zinc-blende ZnTe was studied in r2SCAN+rVV10 (remark: without LO-TO splitting), where its highest zone-center phonon frequency equals 181 cm-1. In the lab, it shows a highest zone-centre phonon of 177 cm⁻¹ (zinc blende, single crystal, 300 K, off-resonance Raman).
ZnCuLaP2 (P3m1) was studied in DFT (r2SCAN) (remark: without LO-TO splitting), where its highest zone-center phonon frequency equals 331 cm-1.